trigonal Ag₃LiCd₂ in #164
functional: PBEsol
bulk modulus: 83 GPa

tetragonal ordered CdTe₀.₅S₀.₅ in #115
functional: RPBE
bulk modulus: 39 GPa

rock-salt PbSe
functional: GFN1-xTB (tight binding)
bulk modulus: 97 GPa
expt.: bulk modulus = 54.1 GPa

cubic BeAlCo₂ in #225
functional: PBEsol
bulk modulus: 201 GPa

orthorhombic HfTaB₄ in #71
functional: PET-OMat-S (machine-learned potential)
bulk modulus: 268 GPa

cubic ordered Li₂Se₀.₇₅S₀.₂₅ in #221
functional: WC
bulk modulus: 35 GPa

monoclinic SnSi₅C₃Ge₃ in #6
functional: PET-OMAD-S (machine-learned potential)
bulk modulus: 113 GPa

tetragonal CeFeCoP₂ in #119
functional: PET-OMat-S (machine-learned potential)
bulk modulus: 111 GPa

fcc La in #225
functional: r2SCAN
bulk modulus: 23 GPa
expt.: bulk modulus = 24.8 GPa (fcc)

orthorhombic Al₄AsP₂Sb in #25
functional: PBE
bulk modulus: 68 GPa

orthorhombic Al₂Ga₂SbAs₃ in #35
functional: r2SCAN
bulk modulus: 68 GPa

monoclinic Hf₄Zr₂CN₅ in #8
functional: PET-OMat-S (machine-learned potential)
bulk modulus: 242 GPa